compound & symmetry & system & method & remark & result & expt. \\
\hline
CrMo3C2N2 & P-3m1 & - & LAK & doubtful & density of states within about 0.4 eV of the Fermi level 0.374 states/eV per atom & - \\
Ge$_3$Sn & P3m1, #156 & $\mathrm{As_{Ge}}$ defect (next to 1 Ge and 3 Sn), 1 in every 27 substituted & BLYP & - & density of states within about 0.4 eV of the Fermi level 0.138 states/eV per atom & - \\
HfFe$_6$Ge$_6$ & P6/mmm, #191 & - & PBEsol & not the ground state & density of states within about 0.4 eV of the Fermi level 0.919 states/eV per atom; spin polarisation near the Fermi level -40.26 %; largest spin moment on one atom 1.324 μB & ordered moment 1.9 μB (for Fe, powder neutron diffraction at low temperature) \\
In2PSb & R-3m & - & PBE & - & density of states within about 0.4 eV of the Fermi level 0.444 states/eV per atom & - \\
ThGa & Pnma, #62 & - & r²SCAN & - & density of states within about 0.4 eV of the Fermi level 0.818 states/eV per atom & - \\
ScNbCS & R3m & B substituting for C, 25% B & PBEsol & - & density of states within about 0.4 eV of the Fermi level 0.398 states/eV per atom & - \\
A7 antimony & - & neutral $\mathrm{N_{i}}$ defect, 32-atom host supercell & PBE & - & density of states within about 0.4 eV of the Fermi level 0.267 states/eV per atom & - \\
PtPdGe$_2$ & Pmn2$_1$, #31 & neutral $\mathrm{O_{i}}$ defect, 32-atom host supercell & PBEsol & - & density of states within about 0.4 eV of the Fermi level 0.292 states/eV per atom & - \\
Li$_4$Sr & P6$_3$/mmc, #194 & neutral $\mathrm{V_{Li}}$ defect (next to 12 Li), 30-atom host supercell & vdW-DF & - & density of states within about 0.4 eV of the Fermi level 0.620 states/eV per atom & - \\
WAl$_4$ & P1, #1 & - & SCAN & doubtful & density of states within about 0.4 eV of the Fermi level 0.267 states/eV per atom & - \\
Cu & Fm-3m & Zn substituting for Cu, 1 in 27 & LDA (VWN) & doubtful: the k-mesh, or the interpolation on it, may be too coarse & density of states within about 0.4 eV of the Fermi level 0.323 states/eV per atom & - \\
Sn$_5$Si$_9$ & Cm, #8 & $\mathrm{Bi_{Sn}}$ defect (site 3 of 5), 1 in every 15 substituted & r²SCAN & - & density of states within about 0.4 eV of the Fermi level 0.107 states/eV per atom & - \\
Hf2Mn & Fd-3m & Co substituting for Mn, 1 in 8 & LDA & - & density of states within about 0.4 eV of the Fermi level 0.938 states/eV per atom & - \\
CsCl-type CrFe & - & - & PBEsol & - & density of states within about 0.4 eV of the Fermi level 1.583 states/eV per atom; spin polarisation near the Fermi level 56.31 %; largest spin moment on one atom 1.339 μB & - \\
cubic Laves phase ZrV$_2$ & - & $\mathrm{Ti_{Zr}}$ defect, doped with 12.5% titanium & r²SCAN & doubtful & density of states within about 0.4 eV of the Fermi level 1.760 states/eV per atom & - \\
VNiSi & F-43m & neutral Ni vacancy, 24-atom cell & PBE & doubtful & density of states within about 0.4 eV of the Fermi level 0.661 states/eV per atom & - \\
Ti2Zn3Rh3 & Fmmm & - & PBE & - & density of states within about 0.4 eV of the Fermi level 0.563 states/eV per atom & - \\
CuGaS$_2$ (copper gallium sulfide) & Cm, #8 & $\mathrm{Mg_{Cu}}$ defect, 11.1% Mg-doped, under -1% (10$\bar{1}$0) epitaxial strain & r²SCAN & - & density of states within about 0.4 eV of the Fermi level 0.126 states/eV per atom & - \\
diamond cubic tin & - & $\mathrm{P_{Sn}}$ defect, 1 in every 32 substituted & r²SCAN & doubtful & density of states within about 0.4 eV of the Fermi level 0.128 states/eV per atom & - \\
Mn$_9$Cu$_3$C$_2$N & P$\bar{3}$m1, #164 & - & PBE & - & density of states within about 0.4 eV of the Fermi level 0.955 states/eV per atom; spin polarisation near the Fermi level -7.92 %; largest spin moment on one atom 2.002 μB & - \\
TaMoN$_2$ & P$\bar{6}$, #174 & $\mathrm{Nb_{Ta}}$ defect (6-fold site), doped with 16.7% niobium & PBE & - & density of states within about 0.4 eV of the Fermi level 0.508 states/eV per atom & - \\
NbW$_2$MoSe$_8$ & Pmm2, #25 & $\mathrm{S_{Se}}$ defect (site 1 of 4), 1 in every 16 substituted & rev-vdW-DF2 & - & density of states within about 0.4 eV of the Fermi level 0.273 states/eV per atom & - \\
MoReS$_2$Te$_2$ & Imm2, #44 & - & r²SCAN & - & density of states within about 0.4 eV of the Fermi level 0.394 states/eV per atom & - \\
Zr$_2$CN & R$\bar{3}$m, #166 & $\mathrm{P_{N}}$ defect, 1 in every 7 substituted & PBEsol & - & density of states within about 0.4 eV of the Fermi level 0.261 states/eV per atom & - \\